First-principles data

compound	space group	case	functional	remark	result	experimental value
ZrAl2Si	I-4m2	-	r²SCAN	-	calculated band gap Eg 0.00 eV	-
Yb(NO3)3	P21/c	-	r²SCAN	-	formation energy per atom -0.93 eV atom⁻¹	-
HfZr2Se6	P-3m1	-	HSE06+D3	-	calculated direct band gap 1.56 eV; calculated Eg (with SOC) 0.47 eV; ρ 6.49 g/cm³; formation energy with respect to competing phases 0 meV per atom	-
Cs2Mo3O10	C2/c	-	HSE06	-	average volume per atom 20.1 Å3/atom	-
alpha-Cu3V2O8	P-1	-	HSE06	-	calculated band gap Eg 3.32 eV	band gap = 2.18 eV (powder, diffuse reflectance)
ScPd6Cu	Fm-3m	-	r²SCAN	-	ρ 10.36 g/cm³; formation energy with respect to competing phases 55 meV per atom; crystal binding energy relative to isolated atoms 4.50 eV atom⁻¹; DOS at the Fermi level 0.81 per eV per atom	-
Bi8NiGe7Se20	P3m1	-	r2SCAN+rVV10	the magnetic order is undecided	magnetization M 0.06 μB per atom	-
SrNi3Sb2	C2/m	-	r²SCAN	-	mean formation energy of a set of vacancies 0.92 eV	-
Ti6O2N	P-31m	neutral N monovacancy (VN), nitrogen chemical potential at its upper limit	r²SCAN	-	E_form 3.95 eV	-
Sn2SiSe6	Ibam	-	r2SCAN+rVV10	-	average volume per atom 30.5 Å3/atom	-
Sr7Mn4O15	P2_1/c	-	r2SCAN+U+rVV10	-	formation energy per atom -2.73 eV atom⁻¹	-
HgNi7Al16O32	Cm	-	r2SCAN+U	-	average volume per atom 9.6 Å3/atom	-
barium metaantimonate	P-31m	gap: HSE06, wavelength: 589, thickness: 500	r2SCAN with independent particles and HSE06's gap, at long wavelengths	-	static refractive index in the independent-particle approximation 1.78; zero-frequency birefringence at the independent-particle level 0.029	-
rhombohedral Bi2Te3	R-3m	-	optB86b-vdW	-	average volume per atom 34.7 Å3/atom	volume = 33.95 Å³/atom (diffraction)
Na4BaGe2Si10B2O30	P-1	-	r²SCAN	-	formation energy per atom -2.77 eV atom⁻¹	-
CaTe3O8	C2/c	-	r2SCAN+rVV10	-	formation energy per atom -1.63 eV atom⁻¹	-